According to DFT (PBEsol), TaTi3Si4 (Pmmm) (+3% uniaxial strain along [100], other dimensions held) has a mean distance to the nearest neighbour of 2.624 Å, a shortest distance from Si to its first shell of neighbours of 2.607 Å and a longest distance from Si to its first shell of neighbours of 2.889 Å.
According to DFT (PBE), YTiAl2O6 (I-42m, no. 121) (keeping the YLuAl2O6 lattice) has a largest spin moment on one atom of 0.875 μB.
At the DFT (PBEsol) level, B1 ScP shows an energy of formation of -1.59 eV per atom. Experiment gives it a formation enthalpy of -343 kJ/mol (298 K, Knudsen effusion at 1767-2209 K).
At the DFT (PBEsol) level, K2LiBiCl6 (P4/mmm, no. 123) shows an energy of formation of -1.53 eV per atom.
At the DFT (PBE) level, Nd3CoGaS7 (P6_3, no. 173) shows an energy of formation of -1.76 eV per atom.
According to DFT (PBE), Fe8Co7Ni (P4/mmm, no. 123) (ε_biax = -3% in the (001) plane, all other strains zero) has a mean distance to the nearest neighbour of 2.413 Å, a shortest distance from Ni to its first shell of neighbours of 2.432 Å and a longest distance from Ni to its first shell of neighbours of 2.432 Å.
At the SevenNet-0 (machine-learned potential) level, high-temperature hexagonal CsCuCl3 (at 1 gigapascals) shows a volume of 26.2 Å³ per atom. In experiments on CsCuCl3 (P6122) at ambient pressure, the volume is 26.94 Å³/atom (diffraction).
According to DFT (PBE), GaVC2 (P3m1, no. 156) has a lattice constant a of 3.306 Å, a lattice constant c of 15.91 Å, a density of 4.787 g/cm³, a mean distance to the nearest neighbour of 1.939 Å, a shortest distance from V to its first shell of neighbours of 1.796 Å and a longest distance from V to its first shell of neighbours of 2.012 Å.
According to DFT (LDA), a free-standing 2D crystal of Mo3WS8 (ε_biax = +0.8% in plane) has an energy relative to the unstrained cell of 1.702 meV/atom and a mean in-plane stress, positive in tension of 1.420 N/m.
At the TPSS level, Rb2AgBiCl6 (Fm-3m, no. 225) shows a mean electron mass of 0.38 electron masses.
At the DFT (LDA) level, K4HgAs2 (R-3m) shows a mean electron mass of 0.25 electron masses.
According to MACE-MPA-0 (machine-learned potential), Ru6Rh7Co (P3m1, no. 156) has a bulk modulus of 304 GPa.
According to GW (G0W0 from PBE), SnGeS2 (Pmn2_1, no. 31) has a computed band gap of 1.05 eV.
At the PET-OMat-S (machine-learned potential) level, Ir2NiCuAl4 (Cmmm, no. 65) shows a bulk modulus of 173 GPa.
At the BLYP level, CaY2CrO6 (R-3, no. 148) ((0001) biaxial strain, ε = -2%) shows a net moment of 0.20 μB per atom.
According to DFT (r2SCAN), wurtzite GaN (P6_3mc, no. 186) ((0001) biaxial strain, ε = +1.5%) has an energy relative to the unstrained cell of 6.955 meV/atom and a mean in-plane stress, positive in tension of 6.522 GPa.
According to DFT (PBEsol), HfRu (Pm-3m) (on the lattice of HfCo) has a bulk modulus of 314 GPa.
According to DFT (PBEsol), Ga3N2As (P3m1, no. 156) ((0001) biaxial strain, ε = -1%) has a density of states within about 0.2 eV of the Fermi level of 0.174 states/eV per atom, an energy relative to the unstrained cell of 2.535 meV/atom and a mean in-plane stress, positive in tension of -2.208 GPa.
According to DFT (r2SCAN), BaPtSb (P-6m2) has a density of states within about 0.2 eV of the Fermi level of 0.620 states/eV per atom.
At the PBE+D3(BJ) level, In3P2As (I-4m2) shows a volume of 26.4 Å³ per atom.
According to DFT (PBEsol), BaPbTi2O6 (Fm-3m, no. 225) has a volume of 12.3 Å³ per atom.
At the MACE-MPA-0 (machine-learned potential) level, HfZrGe2O8 (I-4, no. 82) ((100) biaxial strain, ε = +3%) shows an energy relative to the unstrained cell of 20.09 meV/atom and a mean in-plane stress, positive in tension of 9.526 GPa.
According to MACE-MPA-0 (machine-learned potential), AlCNi3 (Pm-3m, no. 221) has a shear modulus (Hill average) of 67.18 GPa, a Young's modulus (Hill average) of 179.8 GPa, an elastic constant C11 of 333.5 GPa, an elastic constant C12 of 110.9 GPa and an elastic constant C44 of 47.32 GPa.
At the WC level, Be12Co (I4/mmm, no. 139) shows a density of states within about 0.4 eV of the Fermi level of 0.163 states/eV per atom.
At the PET-OMat-S (machine-learned potential) level, cubic NbN (at 5 gigapascals) shows a volume of 10.9 Å³ per atom. As measured, NbN (Fm-3m) at ambient pressure has a volume of 10.50 Å³/atom (diffraction).
According to SevenNet-l3i5 (machine-learned potential), GaAlAsSb (R3m, no. 160) has an energy of formation of -0.28 eV per atom.
At the DFT (r2SCAN) level, WP (P6_3mc, no. 186) (remark: doubtful: it includes the strain energy of another functional's geometry) shows an energy relative to the WC type structure of 582.6 meV/atom.
At the DFT (LDA) level, MgO (Fm-3m, no. 225) shows a volume of 9.2 Å³ per atom. In the lab, it shows a volume of 9.34 Å³/atom (diffraction).
At the DFT (r2SCAN) level, Na6NiB4O10 (P-1, no. 2) shows a net moment of 0.10 μB per atom.
According to DFT (PBEsol), Zn4GeBr4 (P-43m, no. 215) has a lowest optical phonon at the zone centre (negative if imaginary) of -132.3 cm⁻¹.
At the DFT (PBE) level, Sc4In3N7 (R3m, no. 160) shows a computed band gap of 0.82 eV.
At the DFT (PBE) level, Au2O2Se (I4/mmm, no. 139) (keeping the Bi2O2Se lattice) (remark: doubtful) shows a density of states within about 0.2 eV of the Fermi level of 0.592 states/eV per atom.